Simulation summary

With r²SCAN, we obtain for RbMnO2 (space group Pnma) a formation energy per atom of -1.85 eV per atom. With r²SCAN, we obtain for CsMgTaO4 (space group I-4) a formation energy per atom of -2.83 eV per atom. With GGA-PBE, we obtain for orthorhombic Pd1 Ta1 Te5 (space group Cmcm) a formation energy per atom of -0.34 eV per atom. Calculations on hexagonal B4 Lu1 Mo1 (space group P-62m) with GGA-PBE yield a formation energy per atom of -0.40 eV per atom. With r²SCAN, we obtain for tetragonal Ba1 Na1 O1 (space group P4/nmm) a formation energy per atom of -1.77 eV per atom. With r2SCAN+U, we obtain for monoclinic Cl11 Fr7 Ni2 (space group C2/m) a formation energy per atom of -1.82 eV per atom. Calculations on orthorhombic As2 Cs2 Sb1 (space group Fmmm) with r²SCAN yield a formation energy per atom of -0.56 eV per atom. With r²SCAN, we obtain for tetragonal B1 Be1 P2 (space group I-42d) a formation energy per atom of -0.18 eV per atom. With r2SCAN+U+rVV10, we obtain for triclinic Cr5 Li13 O18 (space group P-1) a formation energy per atom of -2.14 eV per atom. Experimentally, Na2S3 (phase not stated) has a formation enthalpy of -103.4 kcal/mol (298 K). Calculations on orthorhombic sodium trisulfide (space group Cmc2_1) with r2SCAN+rVV10 yield a formation energy per atom of -0.81 eV per atom. With GGA-PBE, we obtain for Zr2Os3Ir (space group P63/mmc) a formation energy per atom of -0.48 eV per atom. When Li3N (P6/mmm) is measured, the formation enthalpy is -39.42 kcal/mol (298.15 K, weighted mean of two determinations, solution calorimetry). With r2SCAN+rVV10, we obtain for Li3N (space group Fm-3m) a formation energy per atom of -0.33 eV per atom. Calculations on monoclinic Ag1 I2 O6 (space group P2_1/c) with r2SCAN+rVV10 yield a formation energy per atom of -0.24 eV per atom. With r²SCAN, we obtain for KNaMn2As2 (space group P4/nmm) a formation energy per atom of -0.68 eV per atom. With r2SCAN+U, we obtain for tetragonal F6 Mo1 Tc1 (space group P4/mmm) a formation energy per atom of -2.41 eV per atom. Calculations on Na2UF6 (space group Immm) with r2SCAN+U yield a formation energy per atom of -3.61 eV per atom. Calculations on tetragonal As3 Ga1 Rb1 Zn2 (space group P4_2/mmc) with r2SCAN+rVV10 yield a formation energy per atom of -0.42 eV per atom. With r2SCAN+rVV10, we obtain for triclinic Ag2 Au1 Cs1 Te2 (space group P-1) a formation energy per atom of -0.43 eV per atom. With GGA-PBE, we obtain for Li2ZrS3 (space group C2/m) a formation energy per atom of -1.50 eV per atom. Measurements on TlBr (Pm-3m) find a formation enthalpy of -172.4 kJ/mol (298 K). With GGA-PBE, we obtain for rhombohedral thallium bromide (space group R-3) a formation energy per atom of -0.83 eV per atom. Calculations on orthorhombic Fe1 Na2 Po2 (space group Ibam) with r2SCAN+rVV10 yield a formation energy per atom of -0.49 eV per atom. With r²SCAN, we obtain for hexagonal Ga1 Mg1 Sc1 (space group P-62m) a formation energy per atom of -0.32 eV per atom. When Cl3 K1 V1 (phase not stated) is measured, the formation enthalpy is -235.1 kcal/mol. Calculations on hexagonal Cl3 K1 V1 (space group P6_3/mmc) with r2SCAN+U yield a formation energy per atom of -1.88 eV per atom. Calculations on SiPH6I (space group Pmn21) with r2SCAN+D4 yield a formation energy per atom of -0.07 eV per atom. As measured, AgReO4 (I41/a) has a formation enthalpy of -735.8 kJ/mol (evaluated thermochemical data). With r2SCANh, we obtain for scheelite-type silver perrhenate a formation energy per atom of -1.38 eV per atom. Calculations on hexagonal As5 La3 Ta1 (space group P6_3/mcm) with r²SCAN yield a formation energy per atom of -1.34 eV per atom. Calculations on monoclinic As1 H6 Li1 O6 (space group P2_1) with r2SCAN+rVV10 yield a formation energy per atom of -1.30 eV per atom. With r²SCAN, we obtain for orthorhombic Cd1 Cl1 I2 Tl1 (space group Cmcm) (without spin polarization) a formation energy per atom of -0.92 eV per atom. Calculations on monoclinic Na1 Nb1 O6 V2 (space group C2/m) with r2SCAN+U yield a formation energy per atom of -2.62 eV per atom. Measurements on FeSe (P4/nmm) find a formation enthalpy of -75.3 kJ/mol, or -0.39 eV/atom (298 K). With r²SCAN, we obtain for FeSe (space group P4/nmm) a formation energy per atom of -0.41 eV per atom. With r²SCAN, we obtain for triclinic Ca1 Li1 O4 V1 (space group P1) a formation energy per atom of -2.87 eV per atom. With r²SCAN, we obtain for cubic Al1 F6 K1 Li1 Rb1 (space group F-43m) a formation energy per atom of -3.47 eV per atom.